Computed values

r²SCAN+rVV10 gives TiVI6 (space group Fdd2, no. 43) a max. atomic moment of 2.49 μB, a saturation magnetization of 0.13 T and a min(E_non-FM) − E_FM of 6.2 meV per magnetic atom.
a Pourbaix diagram (r²SCAN+rVV10, with tabulated energies of ions and oxides) gives TlBiSe2 (space group R-3m, no. 166) a peak proportion of atoms other than oxygen and hydrogen passing into solution or the gas phase in the −0.7 to 0.7 V window at pH 7 of 75 %, a Pilling–Bedworth ratio for the O-containing solids formed at the material's least stable point from −0.7 to 0.7 V at pH 7 of 0.0 and a worst-case Pourbaix instability (pH = 7, E = −0.7 to 0.7 V) of 0.54 eV atom⁻¹.